Computed values

With PBEsol+DMFT, we obtain for Si substituting for Al in Y2CoAl [P4/mmm] (1 in 8) a max. long-lived d moment (PM state) of 0.677 Bohr magnetons and an instantaneous d-shell moment (maximum over sites) of 1.536 Bohr magnetons.
Calculations on rhombohedral SnInAlMgO6 [R3] with HSE06 yield a volume per atom of 10.9 Å³ per atom.
Calculations on triclinic Cr5Re [P-1] with r2SCAN yield a volume per atom of 12.0 Å³ per atom.
Calculations on V2Ti2O7 [P-1] with PBEsol yield an E_form of -2.69 eV atom⁻¹.
Calculations on orthorhombic VPbO3Cl(001) [Pnma] (slab thickness = 10.7 Å) with HSE06 yield an ionization energy of 8.04 eV.
With vdW-DF, we obtain for HfSe2I2 [P-1] (remark: doubtful: it includes the strain energy of another functional's geometry) an E_form of -1.01 eV atom⁻¹.
Calculations on the point defect Li_i^{0} in monoclinic rubidium chlorochromate [P21/c] (24-atom supercell) with DD-PBE0 yield a calculated gap between the highest occupied and lowest unoccupied levels of 2.588 eV, a net spin magnetic moment per cell of 1 Bohr magnetons and a largest local magnetic moment (spin contribution) of 0.983 Bohr magnetons.
Calculations on the (10-10) surface of YAgAl4Ge2 [R-3m] (3.6 Å film) with PBEsol yield a DOS within ~0.2 eV of EF of 0.568 states/eV per atom.
Calculations on rhombohedral In2ScSe4 [R-3m] with rev-vdW-DF2 yield a DOS within ~0.2 eV of EF of 0.528 states/eV per atom.
Calculations on monoclinic Al7Ti [C2/m] with PBEsol yield a DOS within ~0.4 eV of EF of 0.506 states/eV per atom.
With PBEsol, we obtain for the point defect Cd_In (site 1 of 2) in rhombohedral In2ZnGeO6 [R3] (site fraction 1/8) a calculated largest gap near EF of 1.263 eV and a calculated gap between the highest occupied and lowest unoccupied levels of 0.000 eV.
With HSE06, we obtain for monoclinic AlInCu2S2Se2 [C2] a calculated largest gap near EF of 1.788 eV and a calculated gap between the highest occupied and lowest unoccupied levels of 1.788 eV.
With optPBE-vdW, we obtain for the (11-20) surface of BaPtTeO6 [P312] (7.9 Å film) (remark: doubtful: the cells may differ in a second way, such as a distortion that only some of them made, so their differences needn't come from the stated change) a calculated minimum vertical band gap of 0.584 eV.
Calculations on the point defect Sn_Ge (site 1 of 2) in tetragonal Rh2MgSrGe2 [P4mm] (site fraction 1/8) with HSEsol yield a DOS within ~0.4 eV of EF of 0.309 states/eV per atom.
Calculations on the (10-10) surface of Mn3Cu4Ge2 [P-62m] (12.0 Å film) with HSE06 yield a net spin moment of 1.36 μ_B/atom.
With BLYP, we obtain for post-perovskite calcium iridate a DOS within ~0.4 eV of EF of 0.529 states/eV per atom.
Calculations on the (110) surface of Cs2MnCl6 [Fm-3m] (3.6 Å film) with r2SCAN yield an ionization energy of 6.93 eV.
Calculations on tetragonal Ir4Ti4Zr5(110) [I4/m] (slab thickness = 22.4 Å) with r2SCAN yield a mean nearest-neighbor separation of 2.634 Å, a film thickness measured between the outermost atomic centers of 21.84 Å and a min. internuclear distance of 2.525 Å.
With LDA, we obtain for hexagonal Cr2Ti3Si3 [P63/mcm] (remark: doubtful: the average over energy may be far from the value at the Fermi level itself, and can even change the other way) a DOS within ~0.4 eV of EF of 0.805 states/eV per atom.
With r²SCAN+SOC, we obtain for the point defect N_i^{0} in tetragonal Al5Pt4Rh [P4/m] (30-atom supercell) a DOS within ~0.4 eV of EF of 0.277 states/eV per atom.
Calculations on Hf3Cu4Si2 [P-62m] with HSE06 (remark: doubtful: it includes the strain energy of another functional's geometry) yield an E_form of -0.51 eV atom⁻¹.
Calculations on the (0001) surface of AgSnCl3 [R-3] (12.0 Å film) with HSE06 yield a calculated minimum vertical band gap of 4.051 eV.
With HSE06, we obtain for monoclinic ZnAg2SiO4 [Pc] an a-axis length of 5.472 Å, a b-axis lattice constant of 5.543 Å, a c of 8.817 Å, a crystal density of 5.863 g/cm^3, a mean nearest-neighbor separation of 1.855 Å and a β (conventional cell) of 127.8 deg. Experimentally, it has a = 5.42 Å (powder X-ray diffraction, on the paper's own axes).
Calculations on tetragonal GaNb4Ge(101) [P4/mcc] (slab thickness = 4.0 Å) with PET-OMAD-S (machine-learned potential) yield a surface formation energy of 2.09 J m⁻².